Calculated properties

Task: estimate the r2SCAN+U result for the (201) surface of CuNbO3 [C2/m].
Answer: surface energy γ 0.71 J m⁻²

Task: estimate the r2SCAN+rVV10 result for Ca4GdCdTh3Br23 [Pm].
Answer: atomic volume 28.9 Å³ per atom

Task: estimate the DFT (r2SCAN) result for monoclinic YTa3N6 [P2_1/m, no. 11].
Answer: ρ 10.47 g/cm3, E_hull (compound itself excluded from the hull) 58 meV per atom and cohesive energy (E_coh) 7.05 eV atom⁻¹

Q: What does DFT (r2SCAN) give for tetragonal Tl5Ga11O24 [I4_122, no. 98] (without spin polarization)?
A: The ρ is 7.82 g/cm3 and the cohesive energy (E_coh) is 4.36 eV atom⁻¹.

Q: What does hybrid DFT (HSE06) give for Cs3Cu3Sb2O8 [R-3m]?
A: The calculated band gap is 2.91 eV.

Q: What does hybrid DFT (HSE06) give for ZnGa2TeSe3 [P1]?
A: The calculated minimum direct band gap is 2.19 eV and the calculated E_g (with SOC) is 2.06 eV.

Task: estimate the DFT (r2SCAN) result for the (001) surface of Ca2Hf9P12 [C2/m].
Answer: work function φ 1.46 eV

Q: What does PBE0 give for ScGa3O6 [Pna21]?
A: The total magnetic moment per atom is 0.00 μ_B/atom.

Task: estimate the r2SCAN+U result for tetragonal FeGa2O4 [I4_1/amd, no. 141].
Answer: maximum magnetic moment on an individual atom 3.34 Bohr magnetons, μ_0M 0.00 T and E(lowest non-FM order) − E(FM) -13 meV per magnetic atom

Task: estimate the DFT (PBEsol) result for monoclinic KHf2Ti2N5 [C2/m, no. 12].
Answer: B_0 187 GPa

Task: estimate the HSEsol result for orthorhombic Cu3TaTe2Se2 [Cmm2, no. 35].
Answer: formation enthalpy -0.51 eV atom⁻¹

Task: estimate the DFT (r2SCAN) result for PaPt2In [Amm2].
Answer: ρ 14.82 g/cm3, E_hull (compound itself excluded from the hull) 73 meV per atom, cohesive energy (E_coh) 5.90 eV atom⁻¹ and total density of states (TDOS) at E_F 0.89 per eV per atom

Q: What does r2SCAN+rVV10 give for monoclinic KGe30MoTe8Se24 [Cm, no. 8]?
A: The B_0 is 36 GPa.

Q: What does hybrid DFT (HSE06) give for monoclinic ThBPO3N2 [P2_1/c, no. 14]?
A: The calculated band gap is 4.98 eV.

Q: What does r2SCAN+U give for Ni18Rh2O21 [C2/m]?
A: The calculated band gap is 1.95 eV.

Task: estimate the DFT (r2SCAN) result for tetragonal Sc3VO [P4/mmm, no. 123].
Answer: formation enthalpy -1.22 eV atom⁻¹

Task: estimate the DFT (r2SCAN) result for hexagonal BaSnO3 [P6_3/mmc, no. 194].
Answer: shear modulus 85 GPa and tensile modulus 213 GPa
Measurements on BaSnO3 (Pm-3m) find a shear modulus of 99.9 GPa (ceramic, 298 K, 95% dense) and a Young's modulus of 244 GPa (powder, ultrasonic pulse-echo).

Task: estimate the r2SCAN+rVV10 result for a monoclinic InAsTe3(001) slab [P2_1/m, no. 11].
Answer: surface energy γ 0.17 J m⁻²

Task: estimate the hybrid DFT (HSE06) result for tetragonal CaZnZrF8 [I-4, no. 82].
Answer: atomic volume 13.9 Å³ per atom

Q: What does r2SCAN+rVV10 give for triclinic GaC5NH5I3 [P-1, no. 2]?
A: The atomic volume is 18.5 Å³ per atom.
In the lab, GaC5NH5I3 (P-1) shows a volume of 18.78 Å³/atom (123 K, diffraction).

Task: estimate the DFT (r2SCAN) result for hexagonal K3Sr5Ge4Ta4O24 [P-6m2, no. 187].
Answer: shear modulus 89 GPa and tensile modulus 227 GPa

Q: What does DFT (r2SCAN) give for monoclinic AlSbO4 [P2/c, no. 13]?
A: The ρ is 5.89 g/cm3, the E_hull (compound itself excluded from the hull) is 11 meV per atom and the cohesive energy (E_coh) is 5.22 eV atom⁻¹.

Task: estimate the hybrid DFT (HSE06) result for orthorhombic TaOI2 [Pmmn, no. 59].
Answer: formation enthalpy -1.42 eV atom⁻¹

Q: What does DFT (r2SCAN) give for CoPtGe2 [Pmn21]?
A: The maximum magnetic moment on an individual atom is 0.82 Bohr magnetons, the μ_0M is 0.00 T, the magnitude of the spin polarisation of the Fermi-level density of states is 0.00 % and the E(lowest non-FM order) − E(FM) is -19 meV per magnetic atom.